Simulation summary

With HSE06+D3(BJ), we obtain for 1T-SiTe2 (uniaxially strained by -1% along [11-20]) an atomic volume of 25.3 Å^3/atom.
Calculations on LuSc2Ga2N5 (R-3m) with PET-OMAD-S (machine-learned potential) yield an atomic volume of 10.8 Å^3/atom.
Calculations on MgHg3ZnTe5 (R3m) (at 3 GPa) with PET-OMat-S (machine-learned potential) yield an atomic volume of 32.5 Å^3/atom.
Calculations on ScCdPt2In2 (P-4m2) with DFT (r2SCAN) yield an atomic volume of 21.8 Å^3/atom.
With GAM, we obtain for SrReGe (P4/nmm) an atomic volume of 24.8 Å^3/atom.
With PBEsol+D3(BJ), we obtain for MgZn2CdS2Se2 (Pm) an atomic volume of 22.3 Å^3/atom.
Calculations on LiO (P42/mnm) with r2SCAN-L yield an atomic volume of 9.5 Å^3/atom. As measured, LiO (P63/mmc) has a volume of 8.37 Å³/atom (diffraction).
With r2SCAN+rVV10, we obtain for Co7Ga (Fm-3m) an atomic volume of 11.1 Å^3/atom.
With SevenNet-l3i5+D3(BJ) (machine-learned potential), we obtain for SrZnC2O6 (R-3) (+0.75% biaxial strain in the (10-10) plane) an atomic volume of 11.9 Å^3/atom.
Calculations on Ba2SrSb2 (P-3m1) with DFT (PBEsol) yield an atomic volume of 41.0 Å^3/atom.
With r2SCAN+D3(BJ), we obtain for Ta6Te3S (Amm2) an atomic volume of 21.4 Å^3/atom.
Calculations on GaAlN2 (C2/m) with PET-OMAD-S (machine-learned potential) yield an atomic volume of 10.4 Å^3/atom.
With DFT (PBEsol), we obtain for VB2 (R-3m) (-1.6% uniaxial strain along [0001]) an atomic volume of 8.1 Å^3/atom. As measured, unstrained VB2 (P6/mmm) has a volume of 7.93 Å³/atom (295 K, diffraction).
Calculations on SnS2 (I-42d) with DFT (PBEsol) yield an atomic volume of 27.7 Å^3/atom.
Calculations on ZrSnSe2Te2 (P3m1) with r2SCAN+rVV10 yield an atomic volume of 28.9 Å^3/atom.
With PET-OMAD-S (machine-learned potential), we obtain for CdIn2GeAs4 (I-42m) an atomic volume of 26.7 Å^3/atom.
With DFT (PBEsol), we obtain for SnGe (P-6m2) (uniaxially strained by -3% along [0001]) an atomic volume of 27.9 Å^3/atom.
With BLYP, we obtain for MgVN2 (R-3m) an atomic volume of 9.7 Å^3/atom.
With PET-OMAD-S (machine-learned potential), we obtain for Ta3Mo5 (Im-3m) an atomic volume of 16.1 Å^3/atom.
Calculations on Co4AlGa2Ge (Pmmm) with hybrid DFT (HSE06) (remark: doubtful) yield an atomic volume of 11.8 Å^3/atom.
Calculations on MgPt2Ga (P4/mmm) with DFT (LDA) yield an atomic volume of 14.4 Å^3/atom.
Calculations on ZnIn2SnP4 (I-42m) with PBEsol+D3(BJ) yield an atomic volume of 23.2 Å^3/atom.
With EAM (force field), we obtain for PtAgCu2 (P4mm) (remark: doubtful: it relaxed to a cell whose proportions differ from the given one's by over 8%) an atomic volume of 13.7 Å^3/atom.
With DFT (PBEsol), we obtain for HfRu2P2 (I4/mmm) an atomic volume of 14.3 Å^3/atom.